Computed values

crystal; space group; system; method; remark; result; experiment
cesium lithium rhodium fluoride (Cs2LiRhF6); Fm-3m; -; optB88-vdW; doubtful; reciprocal of the direction-averaged inverse hole effective mass 8.751 m0; -
HgIn2S4; I-4; -; DFT-PBEsol; -; "reciprocal of the direction-averaged inverse hole effective mass 0.325 m0; Hill-averaged shear modulus GH 15.78 GPa; VRH-averaged elastic modulus E 40.29 GPa; elastic stiffness constant C11 40.41 GPa; elastic stiffness constant C12 23.52 GPa"; -
ordered MgS0.8Te0.2; I-4; -; DFT-PBEsol; -; "strong optical absorption onset E_onset at 10 μm⁻¹ 3.818 eV; 589 nm reflectivity 16.80 %; n(589 nm) 2.389; optical constant k at λ = 589 nm 0.000; n(193 nm) 2.183; optical constant k at λ = 193 nm 1.785"; -
ordered Hf1.5Zr0.5InC; P3m1; -; DFT-r2SCAN; -; "lattice parameter along the a axis 3.322 Å; lattice parameter c 14.85 Å; ρ 10.30 g/cm^3; mean nearest-neighbour (NN) spacing 2.486 Å"; -
alpha-carbon monoxide; -; at 0.5 GPa; rev-vdW-DF2; -; volume 19.0 Å^3/atom; -
silver zinc gallium oxide (AgZn2GaO4); C2; -; r2SCAN+rVV10; doubtful: it includes the strain energy of another functional's geometry; energy difference ΔE with respect to the I-42m ordered configuration 16.92 meV atom⁻¹; -
Ruddlesden-Popper MoSr2O4; -; under uniaxial strain of +2% in the [001] direction; DFT-HSE06; -; electronic DOS in a window of about ±0.2 eV centered on the Fermi energy 0.138 states/eV per atom; -
IrCo2Pt2; P4/n; on the lattice of IrCo2Ni2; BEEF-vdW; -; magnetic moment per atom 0.60 μB per atom; -
SrOsF6; R-3m; -; SevenNet-0 (machine-learned potential); -; volume 14.3 Å^3/atom; -
tantalum iron boride (Ta4Fe2B); Fd-3m; -; DFT-PBE; -; magnetic moment per atom 0.00 μB per atom; -
rhodium bismuth selenide (RhBiSe); P213; at 3 GPa; DFT-r2SCAN; doubtful: the result may have an error that comes from the set-up or the analysis; conduction-band effective mass 1.04 m0; -
Ni2CuIn2; P3m1; -; PET-OMat-S (machine-learned potential); -; "Hill-averaged shear modulus GH 29.87 GPa; VRH-averaged elastic modulus E 81.71 GPa; elastic stiffness constant C11 144.7 GPa; elastic stiffness constant C12 102.2 GPa; elastic stiffness constant C13 57.49 GPa; elastic stiffness constant C33 202.0 GPa"; -
lanthanum iron germanide (LaFe2Ge); P63/mmc; -; DFT-PBEsol; -; "vt (polycrystal) 2.450 km s⁻¹; θD^el 309.2 K"; -
CaIrGeSn; Cmc21; at 2 GPa; DFT-r2SCAN; -; volume 20.1 Å^3/atom; -
sodium silver gallium telluride (NaAgGa2Te4); I-42m; -; DFT-HSE06; -; "lattice parameter along the a axis 6.078 Å; lattice parameter c 14.03 Å; ρ 5.003 g/cm^3; mean nearest-neighbour (NN) spacing 2.716 Å"; -
rubidium lanthanum sulfide (RbLaS2); R-3m; -; WC; -; calculated energy band gap 2.53 eV; RbLaS2 (R-3m): optical gap 3.84 eV (at room temperature, from photoluminescence excitation spectra, on an Eu-doped single crystal)
Co2B; I4/mcm; at 2.5 GPa; HSE12s; doubtful: the cell isn't fully relaxed; "electronic DOS in a window of about ±0.2 eV centered on the Fermi energy 0.227 states/eV per atom; DOS spin polarization near EF -17.70 %; maximum local spin moment 1.998 Bohr magnetons"; Co2B (I4/mcm) at ambient pressure: ordered moment 0.764 μB (for Co, saturation magnetization)
GaB3N4; Imm2; -; r2SCAN+D4; -; conduction-band effective mass 0.61 m0; -
cobalt iron silicide (CoFe2Si); Fm-3m; -; DFT-PBEsol; -; bulk elastic modulus 248 GPa; -
intermetallic Fe5RhPd2; I4/mmm; -; MACE-MPA-0 (machine-learned potential); -; "Hill-averaged shear modulus GH 52.80 GPa; VRH-averaged elastic modulus E 143.4 GPa; elastic stiffness constant C11 258.8 GPa; elastic stiffness constant C12 80.69 GPa; elastic stiffness constant C13 163.0 GPa; elastic stiffness constant C33 191.8 GPa"; -
copper selenophosphate; I-42m; -; DFT-PBEsol; -; volume 20.1 Å^3/atom; Cu3PSe4 (Pmn21): volume 20.45 Å³/atom (diffraction)
intermetallic Pt5Zn3; Cmmm; -; MACE-MPA-0 (machine-learned potential); -; volume 14.9 Å^3/atom; -
Mo3CAs; Cmcm; -; DFT-PBEsol; -; ΔEf -0.15 eV per atom; -
intermetallic Ta2CrRu; Fm-3m; -; SevenNet-l3i5 (machine-learned potential); -; volume 15.5 Å^3/atom; -